Compound, Space group, Case, experimental value, Functional, Remark, Atomic volume [A^3/atom]
VNbC2, "P-6m2, no. 187", -, -, r2SCAN, -, 10
HfW2GeO8, "P4/mmm, no. 123", -, -, PBEsol, -, 10
half-Heusler HfPtGe, -, -, -, r2SCAN, -, 19
HfZrSnS6, "P3m1, no. 156", -1% biaxial strain in the (0001) plane, -, PBE+D3(BJ), -, 22
SnTiO4, P-3m1, -, -, rigid-ion Morse (force field), -, 26
beta-BiI, -, +3% biaxial strain in the (001) plane, unstrained BiI (C2/m): volume = 39.78 Å³/atom (diffraction), revPBE+D3, -, 43
AgCuAl, "P3m1, no. 156", at 9 GPa, -, r2SCAN, -, 14
Ba3Fe2O5S, "P4/mmm, no. 123", -, -, MACE-MPA-0 (machine-learned potential), -, 17
Zr3Mo2CrN6, "P3m1, no. 156", -, -, SevenNet-0 (machine-learned potential), not the ground state, 11
BaSnHf2O6, "P4/mmm, no. 123", at 2 GPa, -, PBEsol, -, 14
PbSnTe2, "R-3m, no. 166", -, -, PET-MAD-S 1.6 (machine-learned potential), -, 34
ScGe2SbTe5, P3m1, -, -, LDA, -, 27
K2TaNbO6, "P4/mmm, no. 123", -, -, PBE, -, 13
zinc-blende CdTe, -, -0.5% uniaxial strain along [001], unstrained CdTe (F-43m): volume = 34.01 Å³/atom (diffraction), r2SCAN, -, 35
Sr2SbNbO6, "Amm2, no. 38", -, -, MACE-MPA-0 (machine-learned potential), -, 16
Zr3Se2S4, "P-1, no. 2", -, -, PBE+D3(BJ), -, 23
CuAu-type CuInSe2, -, -, CuInSe2 (I-42d): volume = 24.24 Å³/atom (diffraction), PBEsol, -, 24
ZrTa, "P-3m1, no. 164", -, -, EAM (force field), doubtful: it relaxed to a cell whose proportions differ from the given one's by over 8%, 21
HgCl, "I4/mmm, no. 139", -, volume = 27.35 Å³/atom (diffraction), optB88-vdW, -, 28
Nb3Mo3Al2, "R32, no. 155", -, -, PBEsol, -, 16
Sc2In, "P6_3/mmc, no. 194", -0.5% biaxial strain in the (11-20) plane, -, PBE, -, 23
h-ScN, "P6_3/mmc, no. 194", -, ScN (Fm-3m): volume = 11.39 Å³/atom (diffraction), PET-OMat-S (machine-learned potential), -, 14
ScGa2AlN4, "P3m1, no. 156", -, -, PET-OMAD-S (machine-learned potential), -, 12
antiperovskite Fe3GaC, -, -, -, r2SCAN, doubtful, 11